- Sb₄GaNAs₄ (I-4): DFT (PBEsol) (remark: without LO-TO splitting) highest phonon wavenumber at q = 0 (without LO–TO splitting) 373 cm⁻¹
- Na₂LiRhCl₆ (R3), uniaxial strain ε = -0.8% along [0001]: DFT (PBEsol) (remark: without LO-TO splitting) highest phonon wavenumber at q = 0 (without LO–TO splitting) 331 cm⁻¹
- NbMo₄ (R-3m): HSE06 hybrid DFT (remark: without LO-TO splitting) highest phonon wavenumber at q = 0 (without LO–TO splitting) 253 cm⁻¹
- orthorhombic GdScO₃, uniaxial strain ε = -3% along [001]: HISS (remark: without LO-TO splitting) highest phonon wavenumber at q = 0 (without LO–TO splitting) 698 cm⁻¹ [experimental value: unstrained GdScO3 (Pnma): highest zone-centre phonon = 669 cm⁻¹ (single crystal, polarized Raman scattering at room temperature)]